Computed values

BaAgP in P63/mmc
functional: revTPSS
cell volume per atom: 26 Å³/atom
measured: volume = 25.76 Å³/atom (diffraction)